Calculated properties

Crystal  Symmetry  Case  experiment  Theory  Remark  Result
LiGeBiTe3  P3m1, no. 156  -  -  PBEsol  -  frequency of the lowest Γ-point optical mode (negative values denote imaginary frequencies) 53.92 1/cm
BaCoSn3  I4mm, no. 107  applied [110]–[001] shear of +2.4%  -  PBEsol  -  calculated bandgap 0.0 eV
beta-SnSe  Cmcm  +2% uniaxial strain along [001]  unstrained SnSe (orthorhombic GeS type, Pnma): band gap = 0.9 eV  rev-vdW-DF2  -  calculated bandgap 0.3 eV
LaRhPdSbAs  P4/nmm, no. 129  -4.5% biaxial strain parallel to (001)  -  r²SCAN  doubtful  electronic density of states near the Fermi level (within about 0.2 eV) 0.408 states/eV per atom; strain-induced change in total energy 46.76 meV/atom
NaSnCl3  Cm, no. 8  -  -  evGW0@r2SCAN  -  calculated bandgap 5.2 eV
Ge2Ga2Se5  P-3m1, no. 164  -  -  vdW-DF-C09  -  electronic density of states near the Fermi level (within about 0.2 eV) 0.149 states/eV per atom
GdOH  R-3m  +3% biaxial strain in the (0001) plane  -  MACE-MPA-0 (machine-learned potential)  -  strain-induced change in total energy 15.21 meV/atom; mean biaxial stress (tension positive) 5.917 GPa
FeNi2Se4  C2/m, no. 12  magnetic configuration: parallel  -  PBEsol  -  net magnetic moment μ 0.1 μ_B/atom
FeGe6Se3Te4  R3m, no. 160  -  -  r2SCAN+rVV10  -  electronic density of states near the Fermi level (within about 0.4 eV) 0.246 states/eV per atom; spin polarization near E_F -44.40 %; maximum spin magnetic moment on a single atom 3.323 μ_B
Bi2Si3O9  P63/m, no. 176  -  -  DD-RSH-CAM  -  calculated smallest valence-to-conduction band gap at the same k-point 6.485 eV
C9H14I6N2O4  P21, no. 4  -  -  rVV10  -  average distance from the I site to its first coordination shell 2.218 Å
MgTiIrAl  F-43m  -  -  PBEsol  -  electron effective mass m* 0.81 mₑ
tetragonal Lu2Ge2O7  -  -  -  MACE-MPA-0 (machine-learned potential)  -  bulk modulus B_0 145 GPa
W2CoPt9  P4/mmm  -  -  r²SCAN  -  ΔH_f -0.2 eV atom⁻¹
Ta4Co7Ag  R-3m, no. 166  uniaxial strain ε = -1% along [1-100]  -  PBEsol  -  net magnetic moment μ 0.1 μ_B/atom
Cd2Mg3S3Se2  Imm2, no. 44  +1.6% biaxial strain parallel to (010)  -  PET-MAD-S 1.6+D3(BJ) (machine-learned potential)  -  strain-induced change in total energy 3.553 meV/atom; mean biaxial stress (tension positive) 1.437 GPa
C14H8S6  P21/c  at 2 GPa  -  HSE06+D3(BJ)  -  frequency of the lowest Γ-point optical mode (negative values denote imaginary frequencies) 18.73 1/cm
2H-GaP  -  -  GaP (F-43m): volume = 20.24 Å³/atom (diffraction)  PBEsol  -  atomic volume 20 Å^3/atom
TiHf2VO8  C222, no. 21  -  -  HSE06  doubtful: it includes the strain energy of another functional's geometry  ΔH_f -3.2 eV atom⁻¹
InBi  P-6m2, no. 187  uniaxial strain ε = -2% along [0001]  unstrained InBi (P4/nmm): volume = 29.88 Å³/atom (diffraction)  r²SCAN  -  atomic volume 30 Å^3/atom
Y6SiGe5  C2, no. 5  -  -  r²SCAN  -  mean Y-site bond distance (CN = 7) 3.035 Å
Hf2Zr3N4  P-3m1, no. 164  -  -  RPA@r2SCAN  -  ΔH_f -1.6 eV atom⁻¹
MgHfO3  R-3, no. 148  -  -  MACE-MPA-0 (machine-learned potential)  -  frequency of the lowest Γ-point optical mode (negative values denote imaginary frequencies) 121.7 1/cm
MgNi2Ga  Pm-3m, no. 221  -  -  r2SCAN+rVV10  -  electronic density of states near the Fermi level (within about 0.4 eV) 0.527 states/eV per atom
BaZnO2  P3121, no. 152  -  volume = 16.84 Å³/atom (diffraction)  HSE06  -  atomic volume 17 Å^3/atom
SnSTe  Pmna  -  -  HSE06  doubtful: it includes the strain energy of another functional's geometry  total-energy difference E − E(ordered Aem2) -53.87 meV/atom
ZrVNbSb  I4/mmm, no. 139  -  -  HSE06  -  electronic density of states near the Fermi level (within about 0.2 eV) 0.496 states/eV per atom
YTiTa2O8  I-4  -  -  mBJ  -  net magnetic moment μ 0.1 μ_B/atom
NaBiHf2O6  C2/m, no. 12  -  -  r²SCAN  doubtful  harmonic average of the effective mass of holes over crystal directions 2.341 mₑ
CoGa2O6  Pnnm, no. 58  magnetic moments reversed on every other (001) plane  -  PBEsol  -  net magnetic moment μ 0.0 μ_B/atom
Mn2AlB2 MAB phase  -  magnetic configuration: parallel  -  r²SCAN  -  net magnetic moment μ 0.9 μ_B/atom
URuB4  Cmmm, no. 65  uniaxial strain ε = +1% along [001]  -  r2SCAN+rVV10  -  atomic volume 10 Å^3/atom